| crystal | space group | case | measured | theory | remark | result |
|---|---|---|---|---|---|---|
| C-type O₃Sc₂ | - | defect pair of oxygen-site fluorine and a scandium vacancy (F_O–V_Sc) | - | hybrid DFT (HSE06) | the host may rearrange around F_O–v_Sc(+1) | pairing energy for F_O¹⁺ + V_Sc⁰ ⇌ (F_O-V_Sc)¹⁺ (positive means attraction) 0.84 eV |
| thiospinel Co₂CuS₄ (100) | - | terminated by half a layer of Cu over 2 S | - | DFT (r2SCAN) | - | work function 5.40 eV |
| 4H-AlN (10-10) | - | terminated by AlN over Al₂N₂ | - | DFT (r2SCAN) | - | E − E_VBM of occupied surface states 1.21 eV; E_CBM − E_SS (lowest unoccupied surface state) 1.82 eV; isotropic surface stress f (tensile positive) -0.8 N/m |
| Ge | - | defect pair of substitutional silicon and the vacancy (Si_Ge–V_Ge) | - | DFT (r2SCAN) | - | trap level E_t − E_v (1−/2−) 0.26 eV; trap level E_t − E_v (2−/3−) 0.43 eV |
| scheelite-type F₄LiSc (001) | - | terminated by 2 F over LiSc, from the bulk band edges | - | DFT (r2SCAN) | - | EA 3.04 eV |
| Co₃IrZr₂ (0001) | R-3m, #166 | terminated by half a layer of Zr over 3 Co | - | DFT (r2SCAN) | - | work function 3.36 eV |
| IrSi₃Tb (100) | I4mm, #107 | terminated by IrSi3Tb over IrSi3Tb | - | DFT (r2SCAN) | - | isotropic surface stress f (tensile positive) 2.7 N/m |
| As₂V₃ (100) | P4/m, #83 | terminated by As over V (out of VAs) and V | - | DFT (r2SCAN) | - | work function 4.48 eV |
| PtZr | Cmcm, #63 | (Pt_Zr + Zr_Pt) defect complex, charge: 0 | - | DFT (r2SCAN) | - | swap energy ΔE_swap for two nearby atoms 4.33 eV |
| monoclinic O₂Zr | P2₁/c, #14 | zirconium self-interstitial (Zrᵢ) | - | r²SCAN with HSE06 band edges | further charges may be stable | number of unpaired electrons (q = +4) 0.00; number of unpaired electrons (q = +3) 1; number of unpaired electrons (q = +2) 0.00; number of unpaired electrons (q = +1) 1; number of unpaired electrons (q = 0) 0.00 |
| NiGaCr4Se8 | F-43m | (111) surface, ending in half a plane of Cr over Ga | - | DFT (r2SCAN) | - | work function 4.87 eV |
| Ga4Sb3As | I-42m | (101) surface, ending in half a plane of As over Ga, from the bulk band edges | - | hybrid DFT (HSE06) | - | EA 3.91 eV |
| ordered TiPtSn₀.₅Si₀.₅ | Pm, #6 | silicon-site germanium (Ge_Si), site 1b at 0.62 0.5 0.37, in the growth that favours it most | - | r²SCAN with HSE06 band edges | Its formation energy is below zero at every Fermi level, so either the crystal takes up this defect in bulk, or a competing phase that would limit it isn't listed | formation energy with the Fermi level at midgap -0.12 eV |
| N₂Ra₂Sr | P-3m1, #164 | - | - | r²SCAN+rVV10 | - | layer exfoliation energy 23.7 meV/Å^2; exfoliation energy per atom 63 meV atom⁻¹; E_exf (lower-energy stacking) 23.9 meV/Å^2 |
| P₂S₆Zn₂ | C2/m, #12 | small electron polaron | - | r²SCAN+rVV10 | - | polaron self-trapping energy 0.33 eV; energy level below the conduction band minimum 1.38 eV; strain energy of the distorted lattice 1.05 eV; hopping energy barrier E_hop 0.33 eV |
| post-perovskite CaO₃Sn (011) | - | terminated by O over O and O, from the bulk band edges | CaO3Sn (Pnma): ionisation energy 8.305 eV (film, 12 nm, in situ UPS) | hybrid DFT (HSE06) | - | VBM depth below vacuum 8.43 eV |
| CdK₂O₂ | Pbcn, #60 | cadmium-on-potassium antisite defect (Cd_K), in the growth that favours it most | - | r²SCAN with HSE06 band edges | further charges may be stable | E_form at the VBM (q = +1) -1.51 eV; E_form at the VBM (q = -1) 3.64 eV |
| Heusler Co₂SnV (111) | - | terminated by V over Co | - | DFT (r2SCAN) | - | work function 4.15 eV |
| ordered ZnSiAs₁.₅P₀.₅ | C2, #5 | silicon vacancy (V_Si), in the growth that favours it most | - | r²SCAN with HSE06 band edges | - | E_form at the VBM (q = -4) 7.64 eV |
| S₂Sn | R-3m, #166 | tin-site gallium (Ga_Sn), site 6c at 0 0 0.44 | - | r²SCAN+rVV10 with HSE06 band edges | - | trap level E_t − E_v (0/1−) 0.69 eV; trap depth E_c − E_t (0/1−) 1.57 eV |
| Mg2NiCu3 | R-3m | (0001) surface, ending in 3 Cu over Mg | - | DFT (r2SCAN) | - | work function 4.47 eV |
| D019 Fe3Ge | P63/mmc | neutral Fe vacancy, Fe-rich | - | DFT (r2SCAN) | - | formation enthalpy 0.97 eV |
| ThCr2Si2-type BaP₂Zn₂ (001) | - | terminated by half a layer of Ba over P, from the bulk band edges | - | DFT (r2SCAN) | The ionisation energy lies outside the usual range, so it may be wrong | EA 1.01 eV |
| CaCoB | P4/nmm | - | - | r²SCAN+rVV10 | - | V/N 16.9 Å3/atom |